Calculated properties

double perovskite Sr2AlTaO6 in Fm-3m was studied in DFT-HSE06, where its unit-cell edge length a equals 7.785 Å, its mass density equals 6.747 g cm⁻³, its average nearest-neighbor distance ⟨d_NN⟩ equals 2.089 Å and its mean separation ⟨d⟩ between strontium and its 12 closest neighbors equals 2.752 Å. As measured, it has a = 7.795 Å (polycrystal). Within DFT-HSE06, the Ag-Y-Zn compound AgYZn₄ in P6/mmm is found to have a theoretical VBM–CBM gap of 0.00 eV. TeO₂ in C2 was studied in PET-OMAD-S (machine-learned potential), where its volume per atom equals 14.9 Å³/atom. In experiments on TeO2 (P41212), the volume is 14.66 Å³/atom (diffraction). Within DFT-PBEsol, Na₂AgTiF₇ (sodium silver titanium fluoride) in Cm is found to have a Voigt–Reuss–Hill shear modulus of 11.53 GPa, a polycrystalline Young's modulus (Hill) of 31.26 GPa, a max. Γ phonon freq. (computed cell) of 538.7 1/cm, a Poisson's ratio ν_H in the Hill approximation of 0.355, a polycrystalline longitudinal sound velocity of 3.663 km s⁻¹ and an aggregate shear-wave velocity V_S of 1.735 km s⁻¹.